First-principles data

According to DFT (LDA), GeSiO4(100) [P-42_1m] (8.6 Å film) has an ionization energy of 8.77 eV.
According to PBE+D3(BJ), a two-dimensional crystal of bismuth telluride (Bi2Te3) [R-3m] (3 layers) has an ionization energy of 4.92 eV. In experiments on Bi2Te3 (R-3m), the ionisation energy is 5.3 eV (photoemission threshold).
According to DFT-PBE, ZnBi2O6(001) [P4_2/mnm] (5.0 Å film) has an ionization energy of 6.65 eV.
At the RPBE level, the (001) surface of stishovite (silica) (4.0 Å film) shows an ionization energy of 6.83 eV. In experiments on SiO2 (amorphous), the ionisation energy is 9.4 eV.
At the DFT-r2SCAN level, the (0001) surface of corundum-type In2O3 [R-3c] (4.9 Å film) shows an ionization energy of 5.68 eV. As measured, In2O3 (Ia-3) has an ionisation energy of 8.15 eV.
At the DFT-PBEsol level, half-Heusler TiPtGe(110) [F-43m] (4.2 Å film) shows an ionization energy of 4.31 eV.
At the DFT-PBEsol level, vacancy-ordered double perovskite cesium hexabromostannate(111) (12.5 Å film) shows an ionization energy of 6.27 eV.
At the DFT-PBE level, GeSi3(11-20) [R3m] (7.8 Å film, hydrogen-capped) shows an ionization energy of 4.69 eV.
At the DFT-PBE level, wurtzite cadmium sulfide(10-10) [P6_3mc] (3.6 Å film) shows an ionization energy of 5.68 eV. Experiment gives CdS (P63mc) an ionisation energy of 7.26 eV (photoemission).
At the DFT-PBEsol level, the (11-20) surface of hexagonal diamond Si [P63/mmc] (7.6 Å film, hydrogen-capped) shows an ionization energy of 4.89 eV.
At the HSE06@PBE level, the (10-10) surface of wurtzite InP [P63mc] (7.3 Å film) shows an ionization energy of 5.60 eV. When InP (F-43m) is measured, the ionisation energy is 5.75 eV.
At the DFT-r2SCAN level, beta-sodium disulfide(11-20) (11.2 Å film) shows an ionization energy of 4.31 eV.